compound	symmetry	system	measured	theory	calculated VBM–CBM gap [eV]
OsO2F4	P61	+1.5% equibiaxial strain in (0001)	-	HSE06+D3(BJ)	3.87
Sr2Au2CoO2Se2	I4/mmm	-	-	PBEsol+DMFT	0.35
BaMgAu2As2	P-3m1	-	-	HSE12s	0.00
TiVCSi	P-3m1	-0.8% [0001] uniaxial strain	-	HSE12s	0.00
AlB4N5	I-4	-3% uniaxial strain along [001]	-	GGA-PBEsol	3.56
NaLi2AcP2	P-3m1	-	-	HSE	1.48
YHf2Al4	I4/mmm	-	-	GGA-PBEsol	0.00
GeTeF6	R-3	at 5 GPa	-	HSE	3.16
Nb2MnFeIr2Al2	P-4m2	+1.5% biaxial strain in the (001) plane, other dimensions held	-	r²SCAN	0.00
Ba4Ca2SnGeTe8	C2/m	-	-	B1WC	2.23
HgCd4Se5	I-4	-	-	evGW0@r²SCAN	1.07
Li14Mn2O9	P-3	+3% (0001) biaxial strain, out-of-plane dimension fixed	-	HSE	3.70
SnNb2O6	C2/c	+4.5% biaxial strain in the (001) plane, other dimensions held	unstrained SnNb2O6 (C2/c): band gap = 2.3 eV	DFT-LDA	2.03
Ti3B2O	Immm	-	-	PBEsol+DMFT	0.00
TlRbLi2Te2	P4mm	constrained to the CsRbLi2Te2 lattice	-	HSE	2.04
W2B	I4/mcm	at 9 GPa	W2B (I4/mcm) at ambient pressure: band gap = 0 eV (a metal, no gap)	r²SCAN-L	0.00